DFT results

Calculations on CrB-type SrSi (+2.4% (100) biaxial strain) with LDA yield a density of states within about 0.2 eV of the Fermi level of 0.393 states/eV per atom.

With GGA-PBE, we obtain for BiFeO3 in R3c (spins ferromagnetic) a density of states within about 0.2 eV of the Fermi level of 0.598 states/eV per atom, a spin polarisation near the Fermi level of -64.30 % and a largest spin moment on one atom of 2.817 μB. When BiFeO3 (rhombohedrally distorted perovskite, R3c) is measured, the ordered moment is 4.11 μB (single crystal, for Fe).

Calculations on SrSeS in Cc, monoclinic with PBE+D3(BJ) yield a hole mass (harmonic mean over directions) of 1.131 m_e.

Calculations on CrVO$_4$ in I4$_1$md, tetragonal (applied [100]–[001] shear of +2.25%) with GGA-PBE yield a largest spin moment on one atom of 2.485 μB, an energy relative to the unstrained cell of -0.968 meV/atom and a shear stress of 1.418 GPa. In experiments on unstrained CrVO4 (CrVO4 type, Cmcm), the ordered moment is 2.1 μB (for Cr, neutron diffraction).

Calculations on InAl$_3$O$_6$ in R$\bar{3}$, rhombohedral (same cell size and shape as GaAl$_3$O$_6$) with r²SCAN (remark: without LO-TO splitting) yield a top optical phonon of 819 cm-1.

With GGA-PBEsol, we obtain for alpha-quartz GeO$_2$ in P3$_1$21, trigonal an energy of formation of -1.54 eV/atom. Experimentally, it has a formation enthalpy of -550 kJ/mol, or -1.9 eV/atom (298 K, thermochemical tables).

Calculations on SrCaTi$_2$O$_6$ in I$\bar{4}$2m, tetragonal (applied [100]–[001] shear of +4.5%) with PBEsol+U yield a mean electron mass of 0.97 m_e.

With GGA-PBEsol, we obtain for ScAl$_5$N$_6$ in P3m1, trigonal an elastic constant C13 of 114.5 GPa, an elastic constant C33 of 314.2 GPa, an elastic constant C44 of 65.89 GPa, a Poisson's ratio (Hill average) of 0.299, a longitudinal speed of sound in a polycrystal of 9.610 km/s and a transverse speed of sound in a polycrystal of 5.146 km/s.